Calculated properties

Crystal, Symmetry, Theory, Remark, ω_max(Γ) [cm⁻¹], expt.
Li₂SrGeO₄, I4̄2m, r2SCAN, without LO-TO splitting, 727, -
PtN₂, Pa3̄, r2SCAN, without LO-TO splitting, 905, highest zone-centre phonon = 891 cm⁻¹ (Raman)
NaAlS₂, C2/c, r2SCAN+rVV10, without LO-TO splitting, 526, -
Ra₂ScAsO₆, Fm3̄m, r2SCAN, without LO-TO splitting, 659, -
KNbO₃, Pnma, PBEsol, without LO-TO splitting, 887, "KNbO3 (orthorhombic perovskite, Amm2): highest zone-centre phonon = 600 cm⁻¹ (ceramic, 300 K, Raman)"
RbCdZrF₇, Cmcm, r2SCAN, without LO-TO splitting, 588, -
Na₇P₅O₁₆, P1, r2SCAN+rVV10, without LO-TO splitting, 1284, -
CaAl₂O₄-II, -, HSE06, without LO-TO splitting, 896, -
Li2GeF6, Fm-3m, HSE06, without LO-TO splitting, 656, -
KAg₃S₂, P3̄m1, r2SCAN, without LO-TO splitting, 353, -
CsBF4, P4/nbm, r2SCAN, without LO-TO splitting, 1082, -
RbNaTa₂O₆, R3m, r2SCAN, without LO-TO splitting, 929, -
LiBa₂TcO₆, Fm3̄m, r2SCAN, without LO-TO splitting, 763, -
TlPt₂Se₃, R3̄m, r2SCAN+rVV10, without LO-TO splitting, 223, -
LiScS₂, Cmmm, r2SCAN, without LO-TO splitting, 312, -
K₂ZrMoO₆, Fm3̄m, r2SCAN, without LO-TO splitting, 882, -